First-principles data

Crystal	Space group	Case	Functional	Remark	Result	lab value
InAlSb2	R3m	-	PET-MAD-S 1.6 (machine-learned potential)	-	atomic volume 32.1 Å³/atom	-
BaFe2HfO6	R3	(0001)-plane biaxial strain: -3.6%	PBE+U	-	net spin moment 0.00 μB per atom	-
TiF2Cl2	Cmmm	(010)-plane biaxial strain: -0.5%	CHGNet 0.3.0+D3(BJ) (machine-learned potential)	-	atomic volume 22.9 Å³/atom	-
WNb3O8	Pmmm	-	PW91	-	DOS near EF (about ±0.4 eV) 0.481 states/eV per atom	-
cubic lanthanum cobaltate	-	under 7.5 GPa pressure	HSEsol	doubtful	highest spin moment of any atom 0.006 Bohr magnetons	-
AgCoO2 (silver cobaltite)	R-3m	+4.5% shear deformation between [0001] and [11-20]	HSE06	doubtful: the step to a band edge, which was taken from another method's bands, may not hold here	calculated band gap 2.71 eV	-
MgCdSe2	R-3m	-	PBEsol	-	atomic volume 21.4 Å³/atom	-
Fe2Ni	Fd-3m	-	LDA	-	net spin moment 1.61 μB per atom	-
cubic hafnium dioxide	-	-	revPBE	without LO-TO splitting	highest optical phonon frequency at Γ 555 cm⁻¹	HfO2 (P21/c): highest zone-centre phonon = 773 cm⁻¹ (Raman scattering)
Pb2Cd2SeTe3	Pmmm	-	r2SCAN	-	atomic volume 30.2 Å³/atom	-
TlInBi2	P4/mmm	-	PBEsol	-	lattice constant a 4.788 angstrom; c-axis lattice parameter 5.084 angstrom; D_calc 10.50 g cm⁻³; mean distance to the closest neighbouring atom 3.386 angstrom	-
Ge4SSe3	Pm	(001)-plane biaxial strain: -0.8%	rev-vdW-DF2	-	lattice constant a 4.336 angstrom; length of lattice vector b 3.808 angstrom; c-axis lattice parameter 10.91 angstrom; D_calc 5.157 g cm⁻³; mean distance to the closest neighbouring atom 2.540 angstrom; shortest S–X distance (X in the first shell) 2.439 angstrom	-